DFT results

Within DFT-LDA, CaMgYWO6 [Cm] (remark: doubtful: it includes the strain energy of another functional's geometry) is found to have a ΔH_f of -3.06 eV atom⁻¹.
Within DD-RSH-CAM, O4SnZr [I-4m2, no. 119] is found to have a calculated band-gap energy of 6.35 eV.
Mn2CoSn [F-43m] (-1% biaxial strain in the (111) plane) was studied in DFT (r2SCAN), where its N(E) within ~0.2 eV of E_F equals 0.288 states/eV per atom, its mean carrier speed at the Fermi energy equals 6.222 10⁵ m/s, its E_strained − E_unstrained equals 2.404 meV atom⁻¹ and its average in-plane normal stress (+ tensile, − compressive) equals -2.588 GPa.
Ca3NP [P63/mmc, no. 194] was studied in DFT (r2SCAN), where its lowest optical-branch frequency at the BZ center (negative for an imaginary mode) equals -39.01 cm-1.
Within DFT (PBEsol), Cd3Te4Zn [Pmm2, no. 25] is found to have an aggregate shear-wave velocity V_S of 1.656 km/s and a Debye temperature from elastic constants of 173.4 K.
In2Rh2Sn [P-3m1, no. 164] ((0001)-plane biaxial strain: -3%) was studied in hybrid DFT (HSE06) (remark: without LO-TO splitting), where its highest phonon wavenumber at q = 0 (without LO–TO splitting) equals 226 cm-1.
Within MACE-MPA-0 (machine-learned potential), C15 LaNi2 [Fd-3m] is found to have a ΔH_f of -0.32 eV atom⁻¹. In experiments on LaNi2 (phase not stated), the formation enthalpy is -59.9 kJ/mol.
AlN2Y [P3m1, no. 156] ((10-10)-plane biaxial strain: -1%) was studied in DFT (PBEsol), where its E_strained − E_unstrained equals 1.887 meV atom⁻¹ and its average in-plane normal stress (+ tensile, − compressive) equals -2.078 GPa.
Within DFT (PBEsol), monoclinic CdH2O2 is found to have a static ε_r of 8.8.
Within hybrid DFT (HSE06), F5Na2OP [Imm2, no. 44] is found to have an electron effective mass m* of 0.61 m0.
Within SevenNet-l3i5 (machine-learned potential), scheelite-type LuO4V is found to have a cell volume per atom of 11.6 Å³/atom. When LuO4V (I41/amd) is measured, the volume is 12.80 Å³/atom (298 K, diffraction).
Within DFT-LDA, TiSiC2 [R3m] is found to have a calculated lowest direct bandgap of 1.330 eV.
Within hybrid DFT (HSE06), NbSe4Y [C2/c, no. 15] (under biaxial strain of +2% in the (010) plane, other dimensions fixed) is found to have a calculated lowest direct bandgap of 0.770 eV, an E_strained − E_unstrained of 9.863 meV atom⁻¹ and an average in-plane normal stress (+ tensile, − compressive) of 3.063 GPa.
Within DFT (PBEsol), Cd2MgSe3 [Cmc21, no. 36] is found to have a calculated lowest direct bandgap of 1.213 eV.
Within DFT-LDA, Ag3NaSe4Si [P-43m, no. 215] is found to have an electron effective mass m* of 0.41 m0.
Within r²SCAN+rVV10, La3TaO7 [C2221] (remark: doubtful) is found to have a ΔH_f of -3.69 eV atom⁻¹.
B2BaO6Zr [R-3, no. 148] was studied in DFT (r2SCAN), where its theoretical density equals 4.372 g cm⁻³, its average nearest-neighbour interatomic distance equals 1.586 Å, its lattice parameter a equals 5.183 Å, its lattice constant c equals 16.95 Å and its mean distance between the zirconium site and the 6 closest atoms equals 2.086 Å.
Within optB88-vdW, Au3V [Pm-3m, no. 221] is found to have a Debye temperature from elastic constants of 152.5 K.
C2GeSTi4 [P-6m2, no. 187] was studied in DFT (r2SCAN), where its N(E) within ~0.2 eV of E_F equals 0.392 states/eV per atom.
Within N12-SX, Ca3O6W [C2/m, no. 12] (+3% strain along [100], no Poisson relaxation) is found to have a calculated lowest direct bandgap of 4.736 eV.
Within DFT (r2SCAN), AgInSe4Sn [I-4, no. 82] is found to have a calculated band-gap energy of 1.13 eV. Experiment gives AgInSe4Sn (tetragonal) a band gap of 0.94 eV.
Within hybrid DFT (HSE06), BeCu2SnSeS3 [P1] (at 10 GPa) (remark: without LO-TO splitting) is found to have a highest phonon wavenumber at q = 0 (without LO–TO splitting) of 616 cm-1.
Al2In3N2P3 [R3m, no. 160] (+2.4% uniaxial strain parallel to [1-100]) was studied in PET-OMAD-S (machine-learned potential), where its lowest optical-branch frequency at the BZ center (negative for an imaginary mode) equals 40.45 cm-1.
Within PET-OMAD-S+D3(BJ) (machine-learned potential), Be2SSe [I-42d, no. 122] is found to have a modulus of rigidity (Hill average) of 58.98 GPa, a Hill-averaged Young's modulus of 144.8 GPa, an elastic modulus C11 of 143.4 GPa, an elastic modulus C12 of 60.78 GPa, an elastic modulus C13 of 61.35 GPa and an elastic modulus C33 of 143.2 GPa.